Calculated properties

DFT (LDA) run on AgAl7 intermetallic [Fm-3m] finished: near-Fermi-level density of states (DOS, window half-width ≈ 0.2 eV) = 0.306 states/eV per atom
hybrid DFT (HSE06) run on TiWPt2Al4 intermetallic [Pmm2], -1% biaxial strain in the (001) plane finished: near-Fermi-level density of states (DOS, window half-width ≈ 0.2 eV) = 0.296 states/eV per atom
DFT (r2SCAN) run on vanadium tungsten silicide (VW2Si6) [Immm], +1.6% uniaxial strain along [100], other dimensions held finished: near-Fermi-level density of states (DOS, window half-width ≈ 0.2 eV) = 0.286 states/eV per atom, ΔE vs. the undeformed cell = 3.616 meV per atom, applied uniaxial stress (σ > 0 for tension) = 5.585 GPa
DFT-PBEsol run on Pt5Ag intermetallic [P4/mmm] finished: near-Fermi-level density of states (DOS, window half-width ≈ 0.2 eV) = 1.423 states/eV per atom
DFT-PBEsol run on yttrium ruthenium gallium germanide (Y3RuGa3Ge2) [P-62m] finished: near-Fermi-level density of states (DOS, window half-width ≈ 0.2 eV) = 0.371 states/eV per atom, Voigt–Reuss–Hill shear modulus = 61.71 GPa, Hill-averaged Young's modulus = 152.5 GPa, C11 = 150.9 GPa, C12 = 47.48 GPa, C13 = 74.13 GPa
r2SCAN+rVV10 run on VCo5Al2 intermetallic [R-3m] (remark: doubtful) finished: near-Fermi-level density of states (DOS, window half-width ≈ 0.2 eV) = 0.662 states/eV per atom, electron spin polarization in an energy window around EF = -8.04 %, maximum local spin moment = 2.094 Bohr magnetons
M11-L run on vanadium sulfide (VS) [I4_1md] finished: near-Fermi-level density of states (DOS, window half-width ≈ 0.2 eV) = 0.916 states/eV per atom, average band velocity magnitude at EF = 2.422 10⁵ m/s
BEEF-vdW run on WC-type CMo, -2% uniaxial strain along [1-100] finished: near-Fermi-level density of states (DOS, window half-width ≈ 0.2 eV) = 0.217 states/eV per atom, average band velocity magnitude at EF = 5.470 10⁵ m/s, ΔE vs. the undeformed cell = 7.608 meV per atom, applied uniaxial stress (σ > 0 for tension) = -11.45 GPa
hybrid DFT (HSE06) run on SrIr3Ga2 intermetallic [P6/mmm], +3.38% shear strain between [1-100] and [11-20] (remark: doubtful) finished: near-Fermi-level density of states (DOS, window half-width ≈ 0.2 eV) = 0.328 states/eV per atom
DFT (LDA) run on infinite-layer NiO2Y [P4/mmm] finished: near-Fermi-level density of states (DOS, window half-width ≈ 0.2 eV) = 0.317 states/eV per atom, average band velocity magnitude at EF = 5.049 10⁵ m/s
DFT (LDA) run on MoReS3Se [P3m1], at 4 GPa finished: near-Fermi-level density of states (DOS, window half-width ≈ 0.2 eV) = 0.570 states/eV per atom, maximum local spin moment = 0.000 Bohr magnetons
SCAN run on Hf2Ir2Zn intermetallic [P4/mbm] finished: near-Fermi-level density of states (DOS, window half-width ≈ 0.2 eV) = 0.607 states/eV per atom
DFT-PBEsol run on thorium copper antimonide (ThCu2Sb2) [P-3m1] finished: near-Fermi-level density of states (DOS, window half-width ≈ 0.2 eV) = 0.179 states/eV per atom
DFT (r2SCAN) run on zirconium nickel oxide (Zr3NiO) [Cmcm], +1% uniaxial strain along [100] finished: near-Fermi-level density of states (DOS, window half-width ≈ 0.2 eV) = 0.672 states/eV per atom, ΔE vs. the undeformed cell = 1.079 meV per atom, applied uniaxial stress (σ > 0 for tension) = 2.196 GPa
DFT (LDA) run on Pt4AgPdSi2 [Cm] finished: near-Fermi-level density of states (DOS, window half-width ≈ 0.2 eV) = 0.363 states/eV per atom
DFT-PBEsol run on titanium molybdenum carbide (Ti2Mo2C3) [R3m], on the lattice of Ti2Cr2C3 finished: near-Fermi-level density of states (DOS, window half-width ≈ 0.2 eV) = 0.533 states/eV per atom
hybrid DFT (HSE06) run on YNiCu intermetallic [Pmma], +1% biaxial strain in the (100) plane finished: near-Fermi-level density of states (DOS, window half-width ≈ 0.2 eV) = 0.451 states/eV per atom, ΔE vs. the undeformed cell = 1.096 meV per atom, average in-plane stress (tensile positive) = 1.012 GPa
WC run on PdCoPt2 intermetallic [P4/mmm] finished: near-Fermi-level density of states (DOS, window half-width ≈ 0.2 eV) = 1.500 states/eV per atom, average band velocity magnitude at EF = 2.947 10⁵ m/s, electron spin polarization in an energy window around EF = -44.92 %, maximum local spin moment = 1.962 Bohr magnetons
r2SCAN-L run on TaMoAuAl5 intermetallic [Pmm2] finished: near-Fermi-level density of states (DOS, window half-width ≈ 0.2 eV) = 0.302 states/eV per atom
hybrid DFT (HSE06) run on UIrAl [P-62m] finished: near-Fermi-level density of states (DOS, window half-width ≈ 0.2 eV) = 0.459 states/eV per atom, electron spin polarization in an energy window around EF = 5.75 %, maximum local spin moment = 1.930 Bohr magnetons; vs experiment: ordered moment 0.93 μB (for U, give or take 0.1, at a low temperature, by neutron diffraction, on a single crystal)
DFT (r2SCAN) run on Fe2CoPt2Ni intermetallic [P4mm] finished: near-Fermi-level density of states (DOS, window half-width ≈ 0.2 eV) = 0.832 states/eV per atom, electron spin polarization in an energy window around EF = -66.44 %, Voigt–Reuss–Hill shear modulus = 89.20 GPa, Hill-averaged Young's modulus = 234.2 GPa, C11 = 376.2 GPa, C12 = 89.72 GPa
HSE12s run on L12 HfPt3 [Pm-3m] finished: near-Fermi-level density of states (DOS, window half-width ≈ 0.2 eV) = 0.056 states/eV per atom, Voigt–Reuss–Hill shear modulus = 125.0 GPa, Hill-averaged Young's modulus = 321.9 GPa, C11 = 387.4 GPa, C12 = 186.1 GPa, C44 = 144.4 GPa
BEEF-vdW run on Au6ZnGa [Cmmm], +0.75% shear strain between [010] and [100] finished: near-Fermi-level density of states (DOS, window half-width ≈ 0.2 eV) = 0.310 states/eV per atom, ΔE vs. the undeformed cell = 0.105 meV per atom, tangential stress = 0.217 GPa
DFT (LDA) run on Hf2WRu3Si3 [Amm2] finished: near-Fermi-level density of states (DOS, window half-width ≈ 0.2 eV) = 0.569 states/eV per atom